Simulation summary

Measurements on NaNbO3 (Pbcm) find a volume of 11.88 Å³/atom (diffraction). With r²SCAN, we obtain for sodium niobium oxide (NaNbO3) [R3m, #160] a V/N of 12 Å3/atom.
As measured, BaBr2 (Pnma) has a volume of 33.90 Å³/atom (diffraction). With PET-MAD-S 1.6+D3(BJ) (machine-learned potential), we obtain for fluorite-type barium bromide a V/N of 38 Å3/atom.
Measurements on Lu (P63/mmc) find a volume of 29.69 Å³/atom (diffraction). Calculations on hcp lutetium with GGA-PBEsol yield a V/N of 28 Å3/atom.
With HSE, we obtain for germanium diarsenide (GeAs2) [Pa-3, #205] a V/N of 20 Å3/atom.
With GGA-PBEsol, we obtain for Sr2CaSnSe4 (strontium calcium tin selenide) [P2/m, #10] a V/N of 28 Å3/atom.
Calculations on intermetallic RuGa2 [Fddd, #70] (biaxial ε∥ = +2.25%, (001) plane) with MACE-MPA-0 (machine-learned potential) yield a V/N of 15 Å3/atom.
With vdW-DF-C09, we obtain for Pt2Cu3 [R-3m] a V/N of 13 Å3/atom.
Calculations on Cu2GeTe3 [Imm2] with r²SCAN yield a V/N of 27 Å3/atom.
Calculations on InAl3Sb2As2 [Cm, #8] (biaxial ε∥ = -1.6%, (010) plane) with PET-MAD-S 1.6+D3(BJ) (machine-learned potential) yield a V/N of 26 Å3/atom.
Calculations on intermetallic TaNbCu3Al3 [P4mm, #99] with MS-PBEl yield a V/N of 15 Å3/atom.
Measurements on unstrained Mg3BN3 (P63/mmc) find a volume of 12.46 Å³/atom (diffraction). With GGA-PBEsol, we obtain for magnesium boron nitride (Mg3BN3) [P4/mmm, #123] (biaxial ε∥ = +1.5%, (001) plane) a V/N of 11 Å3/atom.
Calculations on intermetallic LiZn2GaCd [I-4m2, #119] with GGA-PBEsol yield a V/N of 19 Å3/atom.
In the lab, WC (P-6m2) shows a volume of 10.32 Å³/atom (diffraction). With r2SCAN+SOC, we obtain for hexagonal WC [P-6m2] a V/N of 10 Å3/atom.
Calculations on intermetallic Ag4AuSn [C2, #5] with HSE yield a V/N of 18 Å3/atom.
Calculations on TaRuPtNi [Pmmm] with MACE-MPA-0 (machine-learned potential) yield a V/N of 14 Å3/atom.
With r²SCAN, we obtain for Cs2K2ZnP2 (cesium potassium zinc phosphide) [R-3m, #166] (biaxial ε∥ = +1.5%, (11-20) plane) a V/N of 39 Å3/atom.
When YAlO3 (P63/mmc) is measured, the volume is 12.34 Å³/atom (diffraction). Calculations on yttrium orthoaluminate (YAlO3) [P2_1/m, #11] with optB88-vdW yield a V/N of 14 Å3/atom.
Calculations on Ca2LaNbO6 (calcium lanthanum niobium oxide) [R-3, #148] with WC yield a V/N of 14 Å3/atom.
Calculations on intermetallic AuCd2Ga [R3m, #160] with MS-PBEl yield a V/N of 22 Å3/atom.
Calculations on In3Al3P2Sb4 [P3m1, #156] with r2SCAN+SOC yield a V/N of 29 Å3/atom.
With GGA-PBEsol, we obtain for intermetallic CuAgZn2 [Fm-3m, #225] a V/N of 14 Å3/atom.
Calculations on AuAsS2 [P-1, #2] with r²SCAN yield a V/N of 25 Å3/atom.
Calculations on MgZnO2 (magnesium zinc oxide) [R3m, #160] (biaxial ε∥ = -2%, (0001) plane) with rigid-ion Morse (force field) yield a V/N of 12 Å3/atom.
With LDA, we obtain for PbSb2Te4 [R-3m] a V/N of 31 Å3/atom.